r²SCAN+rVV10 run on Co2NiAl intermetallic in P4/mmm finished: density of states within about 0.4 eV of the Fermi level = 0.701 states/eV per atom, spin polarisation near the Fermi level = -61.97 %, largest spin moment on one atom = 1.672 μB
PBEsol run on ordered Sn1.5Ge0.5C in I-4m2 finished: density of states within about 0.4 eV of the Fermi level = 0.144 states/eV per atom, highest zone-centre vibration of the computed cell = 548.4 cm⁻¹
PBEsol run on α-titanium finished: density of states within about 0.4 eV of the Fermi level = 1.299 states/eV per atom, Drude plasma energy (mean over directions) = 3.947 eV, Drude plasma energy (in the basal plane) = 3.917 eV, Drude plasma energy (along c) = 4.006 eV, resistivity times mean free path, ρλ (mean over directions) = 11.35 10⁻¹⁶ Ω m², resistivity times mean free path, ρλ (in the basal plane) = 12.31 10⁻¹⁶ Ω m²; vs observed: plasma energy = 2.52 eV (Drude fit by eye to infrared optical constants)
r2SCAN run on ordered BaScAs0.75P0.25 in I4mm finished: density of states within about 0.4 eV of the Fermi level = 0.884 states/eV per atom, highest zone-centre vibration of the computed cell = 297.1 cm⁻¹, energy of mixing from BaScAs and BaScP in the P4/nmm structure = 1.048 meV/atom
HSE03 run on titanium tantalum germanide (TiTa2Ge6) in C222 finished: density of states within about 0.4 eV of the Fermi level = 0.262 states/eV per atom
HSE06 run on Yb6NbO12 in R-3 finished: density of states within about 0.4 eV of the Fermi level = 0.578 states/eV per atom
PBEsol run on TiPtFeAl intermetallic in I-4m2 finished: density of states within about 0.4 eV of the Fermi level = 0.517 states/eV per atom, spin polarisation near the Fermi level = 55.86 %, highest zone-centre vibration of the computed cell = 347.2 cm⁻¹, largest spin moment on one atom = 1.153 μB
r2SCAN run on ZrTi2AgIn2 intermetallic in I4/mmm finished: density of states within about 0.4 eV of the Fermi level = 0.868 states/eV per atom